First-principles data

When MgLi2SnTe4 (space group I-4) is calculated with HSE06 hybrid DFT, the lowest zone-centre optic mode frequency (negative when imaginary) is 46.39 1/cm.
Measurements on Al0.5Ga0.5N (alloy, P63mc) find an electronic permittivity of 4.4 (film, in the basal plane, infrared ellipsometry). We ran r2SCAN meta-GGA on ordered Al0.5Ga0.5N (space group No. 160) (+1.6% biaxial strain parallel to (0001)) and found that its lowest zone-centre optic mode frequency (negative when imaginary) is 119.0 1/cm, its one-third of the trace of the high-frequency dielectric tensor is 4.884, its isotropically averaged refractive index n(λ → ∞) is 2.210 and its signed birefringence (nε − nω) is -0.033.
When BaMg3Se4 (space group No. 194) is calculated with DFT (PBEsol), the lowest zone-centre optic mode frequency (negative when imaginary) is 31.82 1/cm, the one-third of the trace of the high-frequency dielectric tensor is 6.845, the isotropically averaged refractive index n(λ → ∞) is 2.616 and the signed birefringence (nε − nω) is 0.131.
We ran r2SCAN meta-GGA on BaV2PdO8 (space group No. 147) and found that its lowest zone-centre optic mode frequency (negative when imaginary) is 78.53 1/cm, its one-third of the trace of the high-frequency dielectric tensor is 5.235, its isotropically averaged refractive index n(λ → ∞) is 2.288 and its signed birefringence (nε − nω) is -0.264.
When ZrNi6Al (space group No. 123) is calculated with DFT (PBEsol), the lowest zone-centre optic mode frequency (negative when imaginary) is 143.5 1/cm.
We ran PET-MAD-S 1.6 (machine-learned potential) on BaSiN2 (space group I-42d) and found that its lowest zone-centre optic mode frequency (negative when imaginary) is 27.79 1/cm.
We ran DFT-LDA on MgBr2 (space group No. 166) and found that its lowest zone-centre optic mode frequency (negative when imaginary) is 96.85 1/cm.
We ran HSE06 hybrid DFT on Cd2CoSn (space group P63/mmc) and found that its lowest zone-centre optic mode frequency (negative when imaginary) is 65.69 1/cm.
When Ti2NiAu (space group No. 99) (+2.4% biaxial strain parallel to (100)) is calculated with DFT (PBEsol), the lowest zone-centre optic mode frequency (negative when imaginary) is 120.6 1/cm.
We ran DFT (PBEsol) on BaSrLa2Se6 (space group No. 8) and found that its lowest zone-centre optic mode frequency (negative when imaginary) is 40.90 1/cm, its one-third of the trace of the high-frequency dielectric tensor is 6.388 and its isotropically averaged refractive index n(λ → ∞) is 2.527.
When IrCuAl4 (space group No. 124) is calculated with r2SCAN meta-GGA, the lowest zone-centre optic mode frequency (negative when imaginary) is 66.73 1/cm.
When ScWF6 (space group No. 225) is calculated with HSE06 hybrid DFT (remark: doubtful: the result may have an error that comes from the set-up or the analysis), the lowest zone-centre optic mode frequency (negative when imaginary) is -1504 1/cm.
We ran PET-OMat-S (machine-learned potential) on TiSn3S6Se2 (space group No. 12) and found that its lowest zone-centre optic mode frequency (negative when imaginary) is 22.94 1/cm.
We ran r2SCAN meta-GGA on Al4CO4 (space group No. 36) and found that its lowest zone-centre optic mode frequency (negative when imaginary) is 158.4 1/cm.
We ran r²SCAN+D3(BJ)-ATM on ScNbO4 (space group No. 12) and found that its lowest zone-centre optic mode frequency (negative when imaginary) is 84.56 1/cm, its one-third of the trace of the high-frequency dielectric tensor is 4.289 and its isotropically averaged refractive index n(λ → ∞) is 2.071.
When BaCaGe4Se10 (space group P1) is calculated with r2SCAN meta-GGA, the lowest zone-centre optic mode frequency (negative when imaginary) is 33.74 1/cm.
When In2GaP2As (space group No. 119) (-1.5% biaxial strain parallel to (001)) is calculated with r2SCAN meta-GGA, the lowest zone-centre optic mode frequency (negative when imaginary) is 56.49 1/cm, the orientation-averaged phonon thermal conductivity at 300 K is 22.69 W m-1 K-1, the κL perpendicular to c at 300 K is 25.34 W m-1 K-1 and the isotropic average of the lattice thermal conductivity tensor at 300 K in the absence of isotopic disorder is 22.93 W m-1 K-1.
When TlGeSbBr6 (space group No. 149) is calculated with vdW-DF2 (remark: doubtful: it relaxed to a cell whose proportions differ from the given one's by over 8%), the lowest zone-centre optic mode frequency (negative when imaginary) is -25.36 1/cm.
When Ca3Ag2Zn2P4 (space group No. 164) is calculated with r2SCAN meta-GGA, the lowest zone-centre optic mode frequency (negative when imaginary) is 57.16 1/cm.
We ran DFT (PBEsol) on TiAuSi2 (space group No. 123) and found that its lowest zone-centre optic mode frequency (negative when imaginary) is 93.64 1/cm.
When CsNaSn2Sb2 (space group No. 164) is calculated with SevenNet-l3i5 (machine-learned potential), the lowest zone-centre optic mode frequency (negative when imaginary) is 33.88 1/cm.
We ran SevenNet-l3i5 (machine-learned potential) on ordered PtSi0.25Ge0.75 (space group No. 25) (remark: doubtful: it relaxed to a cell whose proportions differ from the given one's by over 8%) and found that its lowest zone-centre optic mode frequency (negative when imaginary) is -49.76 1/cm.
We ran r2SCAN meta-GGA on CaLa2SnO6 (space group No. 146) and found that its lowest zone-centre optic mode frequency (negative when imaginary) is 80.70 1/cm, its one-third of the trace of the high-frequency dielectric tensor is 4.139, its isotropically averaged refractive index n(λ → ∞) is 2.034 and its signed birefringence (nε − nω) is -0.077.
We ran MACE-MPA-0 (machine-learned potential) on InGa2AlSb4 (space group No. 38) (-3% biaxial strain parallel to (100)) and found that its lowest zone-centre optic mode frequency (negative when imaginary) is 37.67 1/cm.
When Ruddlesden-Popper Ba2SnO4 (space group I4/mmm) is calculated with r2SCAN meta-GGA, the lowest zone-centre optic mode frequency (negative when imaginary) is 90.73 1/cm, the one-third of the trace of the high-frequency dielectric tensor is 3.990, the isotropically averaged refractive index n(λ → ∞) is 1.998 and the signed birefringence (nε − nω) is 0.027.
When YTaN2 (space group No. 166) is calculated with PET-OMAD-S (machine-learned potential), the lowest zone-centre optic mode frequency (negative when imaginary) is 138.5 1/cm.
We ran DFT (PBEsol) on Nb2S5 (space group No. 43) and found that its lowest zone-centre optic mode frequency (negative when imaginary) is -45.91 1/cm.
When Ag3Pd (space group No. 221) is calculated with DFT (PBEsol), the lowest zone-centre optic mode frequency (negative when imaginary) is 124.3 1/cm.
When Ta2Ni3Rh (space group No. 166) is calculated with r2SCAN meta-GGA, the lowest zone-centre optic mode frequency (negative when imaginary) is -26.04 1/cm.
When ZrVC (space group No. 11) is calculated with DFT (PBEsol), the lowest zone-centre optic mode frequency (negative when imaginary) is 159.8 1/cm.
When Hf2CSn MAX phase is calculated with r2SCAN meta-GGA, the lowest zone-centre optic mode frequency (negative when imaginary) is 53.29 1/cm.
We ran PET-OMAD-S (machine-learned potential) on GaB3N3As (space group No. 160) (in the AlB3N3As lattice) and found that its lowest zone-centre optic mode frequency (negative when imaginary) is 102.4 1/cm.